First-principles data

PbZrO3 in Amm2 (+0.8% biaxial strain in the (010) plane) was studied in LDA, where its hole effective mass (harmonic mean over directions) equals 0.562 m_0, its strain energy equals 1.272 meV atom⁻¹ and its average in-plane normal stress (+ tensile, − compressive) equals 1.792 GPa.
ordered In₀.₅Ga₀.₅Te in I222 (-2% biaxial strain in the (010) plane) was studied in PBE, where its volume equals 30.5 Å³ per atom.
As measured, GdB6 (Pm-3m) has a C44 of 42 GPa (single crystal, 200 K, ultrasonic) and an ordered moment of 6.9 μB (for Gd, neutron diffraction). Within PBE, GdB6 in Pm-3m is found to have a c44 of 49.83 GPa and a largest atomic spin magnetic moment of 6.752 μ_B.
Within PBEsol, InAlSbAs in Pmm2 (remark: without LO-TO splitting) is found to have a maximum zone-center phonon frequency (no LO-TO splitting) of 323 1/cm.
ordered Mo₀.₅W₀.₅ in Cmmm (on the lattice of TiW) was studied in PBEsol, where its DOS within ~0.2 eV of EF equals 0.532 states/eV per atom and its mean Fermi speed equals 7.624 10⁵ m/s.
Within AM05, GaAl2 in I4/mmm (-0.8% uniaxial strain along [100]) (remark: doubtful: the k-mesh, or the interpolation on it, may be too coarse) is found to have a DOS within ~0.2 eV of EF of 0.346 states/eV per atom and a mean Fermi speed of 13.22 10⁵ m/s.
ordered GaTe₀.₆S₀.₄ in I4/mmm (at 1 GPa) was studied in PBE+D3(BJ), where its DOS within ~0.2 eV of EF equals 0.344 states/eV per atom.
Cs₄GaVAs₄ in I222 (-3.6% biaxial strain in the (010) plane) was studied in PBEsol, where its net magnetization equals 0.00 μB/atom.